ThO2 (Pnma, No. 62) | an independent-particle absorption spectrum (r2SCAN, shifted to HSE06's gap) | threshold energy hν for an absorption coefficient of 1 per micron 5.49 eV | independent-particle electronic dielectric constant 4.60 | long-wavelength birefringence in the independent-particle approximation 0.022 | zero-frequency IPA refractive index n(0) 2.14 | double refraction at 589 nm (if that is longer than the direct-gap wavelength) 0.025 | real part of the refractive index at 589 nm (provided the direct gap exceeds the photon energy) 2.18; vs experiment: ThO2 (Fm-3m): electronic permittivity 4.7 (295 K, infrared ellipsometry), refractive index 2.1113 (at 589 nm)
YCuSe2 (P3m1, No. 156) | r2SCAN+rVV10 with independent particles and HSE06's gap, where absorption reaches 1 per μm (remark: by direct transitions alone, 0.59 eV above the indirect gap) | threshold energy hν for an absorption coefficient of 1 per micron 2.55 eV
KNaLuF5 (C2221, No. 20), gap: HSE06, wavelength: 589, thickness: 500 | r2SCAN+rVV10 with independent particles and HSE06's gap, where absorption reaches 1 per μm | threshold energy hν for an absorption coefficient of 1 per micron 9.19 eV
TlYTe2 (R-3m, No. 166), gap: own, wavelength: 2000, thickness: 500 | r2SCAN+rVV10 with independent particles and r2SCAN+rVV10's gap, where absorption reaches 1 per μm (remark: by direct transitions alone, 1.40 eV above the indirect gap) | threshold energy hν for an absorption coefficient of 1 per micron 2.17 eV
Tl2BiF5 (Amm2, No. 38), gap: HSE06, wavelength: 589, thickness: 500 | r2SCAN+rVV10 with independent particles and HSE06's gap, where absorption reaches 1 per μm (remark: by direct transitions alone, 0.31 eV above the indirect gap) | threshold energy hν for an absorption coefficient of 1 per micron 4.00 eV
KSnAs (P63mc) | r2SCAN+rVV10 with independent particles and r2SCAN+rVV10's gap, where absorption reaches 1 per μm | threshold energy hν for an absorption coefficient of 1 per micron 1.39 eV
Au3Sc2InO6 (P63/mcm, No. 193) | r2SCAN+rVV10 with independent particles and HSE06's gap, where absorption reaches 1 per μm (remark: 0.60 eV above the gap) | threshold energy hν for an absorption coefficient of 1 per micron 3.24 eV
WB2O6 (Cm, No. 8), gap: HSE06, wavelength: 589, thickness: 500 | r2SCAN with independent particles and HSE06's gap, where absorption reaches 1 per μm (remark: by direct transitions alone, 0.43 eV above the indirect gap) | threshold energy hν for an absorption coefficient of 1 per micron 4.97 eV
SeBr2Cl2 (I-42m, No. 121) | r2SCAN+rVV10 with independent particles and HSE06's gap, where absorption reaches 1 per μm (remark: by direct transitions alone, 0.16 eV above the indirect gap) | threshold energy hν for an absorption coefficient of 1 per micron 3.42 eV
SnNb2O6 (C2/c, No. 15) | r2SCAN with independent particles and HSE06's gap, where absorption reaches 1 per μm (remark: by direct transitions alone, 0.13 eV above the indirect gap) | threshold energy hν for an absorption coefficient of 1 per micron 2.63 eV
ThOTe (P4/nmm) | an independent-particle absorption spectrum (r2SCAN, shifted to HSE06's gap) (remark: 0.68 eV above the gap) | threshold energy hν for an absorption coefficient of 1 per micron 1.49 eV
RaTeI (C2/m, No. 12) | r2SCAN+rVV10 with independent particles and HSE06's gap, where absorption reaches 1 per μm | threshold energy hν for an absorption coefficient of 1 per micron 1.63 eV
Ba2NiO3 (Immm, No. 71), gap: HSE06, wavelength: 589, thickness: 500 | r2SCAN with independent particles and HSE06's gap, where absorption reaches 1 per μm (remark: by direct transitions alone, 0.83 eV above the indirect gap) | threshold energy hν for an absorption coefficient of 1 per micron 3.37 eV
Sn2TeSe (P21/m, No. 11), gap: G0W0, wavelength: 1064, thickness: 500 | r2SCAN with independent particles and G0W0's gap, where absorption reaches 1 per μm | threshold energy hν for an absorption coefficient of 1 per micron 0.59 eV
KNbS2 (P63/mmc, No. 194) | r2SCAN+rVV10 with independent particles and HSE06's gap, where absorption reaches 1 per μm (remark: by direct transitions alone, 0.29 eV above the indirect gap) | threshold energy hν for an absorption coefficient of 1 per micron 1.65 eV
NaCaTaSe2S2 (Pnma, No. 62) | r2SCAN+rVV10 with independent particles and HSE06's gap, where absorption reaches 1 per μm (remark: by direct transitions alone, 0.11 eV above the indirect gap) | threshold energy hν for an absorption coefficient of 1 per micron 3.27 eV
SnGeSe2 (Cm) | an independent-particle absorption spectrum (r2SCAN, shifted to HSE06's gap) | threshold energy hν for an absorption coefficient of 1 per micron 0.37 eV | independent-particle electronic dielectric constant 30.79 | variation of the optical absorption onset with polarisation 0.03 eV | calculated absorption onset relative to the band gap 0.04 eV
Sb2SiS3F4 (C2) | r2SCAN+rVV10 with independent particles and HSE06's gap, where absorption reaches 1 per μm (remark: by direct transitions alone, 0.32 eV above the indirect gap) | threshold energy hν for an absorption coefficient of 1 per micron 3.18 eV
SrCa2Mg6N6 (P-3m1) | r2SCAN with independent particles and HSE06's gap, where absorption reaches 1 per μm | threshold energy hν for an absorption coefficient of 1 per micron 3.15 eV
Hg6TaTe4F9 (P3m1, No. 156) | r2SCAN with independent particles and HSE06's gap, where absorption reaches 1 per μm (remark: by direct transitions alone, 0.11 eV above the indirect gap) | threshold energy hν for an absorption coefficient of 1 per micron 2.93 eV
huanzalaite (MgWO4) | r2SCAN with independent particles and HSE06's gap, where absorption reaches 1 per μm (remark: by direct transitions alone, 0.07 eV above the indirect gap) | threshold energy hν for an absorption coefficient of 1 per micron 4.95 eV
BaAlSiH (P3m1, No. 156) | r2SCAN with independent particles and r2SCAN's gap, where absorption reaches 1 per μm (remark: by direct transitions alone, 0.43 eV above the indirect gap) | threshold energy hν for an absorption coefficient of 1 per micron 1.40 eV
KICl2 (R-3m) | an independent-particle absorption spectrum (r2SCAN, shifted to HSE06's gap) (remark: by direct transitions alone, 0.52 eV above the indirect gap) | threshold energy hν for an absorption coefficient of 1 per micron 3.66 eV
Li4SrP2 (R-3m, No. 166) | r2SCAN+rVV10 with independent particles and r2SCAN+rVV10's gap, where absorption reaches 1 per μm (remark: by direct transitions alone, 1.10 eV above the indirect gap) | threshold energy hν for an absorption coefficient of 1 per micron 2.45 eV
AgNbMoO6 (P-1) | r2SCAN with independent particles and HSE06's gap, where absorption reaches 1 per μm | threshold energy hν for an absorption coefficient of 1 per micron 2.83 eV
SnNbCl7 (Cm, No. 8) | r2SCAN+rVV10 with independent particles and HSE06's gap, where absorption reaches 1 per μm (remark: by direct transitions alone, 0.03 eV above the indirect gap) | threshold energy hν for an absorption coefficient of 1 per micron 2.14 eV
In2ZrOF4 (Pnma, No. 62) | r2SCAN+rVV10 with independent particles and HSE06's gap, where absorption reaches 1 per μm | threshold energy hν for an absorption coefficient of 1 per micron 2.90 eV
Ba3NbAs3Se (Pnma, No. 62) | r2SCAN+rVV10 with independent particles and HSE06's gap, where absorption reaches 1 per μm (remark: by direct transitions alone, 0.26 eV above the indirect gap) | threshold energy hν for an absorption coefficient of 1 per micron 1.73 eV
W2O5Cl2 (Fmm2) | an independent-particle absorption spectrum (r2SCAN+D4, shifted to HSE06's gap) (remark: by direct transitions alone, 0.18 eV above the indirect gap) | threshold energy hν for an absorption coefficient of 1 per micron 3.38 eV
CuGaGeTe4 (I-4, No. 82) | r2SCAN+rVV10 with independent particles and HSE06's gap, where absorption reaches 1 per μm (remark: by direct transitions alone, 0.47 eV above the indirect gap) | threshold energy hν for an absorption coefficient of 1 per micron 1.26 eV
CaSnS2 (I41/amd, No. 141), gap: own, wavelength: 589, thickness: 500 | r2SCAN with independent particles and r2SCAN+rVV10's gap, where absorption reaches 1 per μm (remark: by direct transitions alone, 0.04 eV above the indirect gap) | threshold energy hν for an absorption coefficient of 1 per micron 0.83 eV
Li3AuS2 (Ibam, No. 72) | an independent-particle absorption spectrum (r2SCAN, shifted to HSE06's gap) | threshold energy hν for an absorption coefficient of 1 per micron 3.37 eV | independent-particle electronic dielectric constant 5.31 | constringence 13.0 | variation of the optical absorption onset with polarisation 0.48 eV | calculated absorption onset relative to the band gap 0.57 eV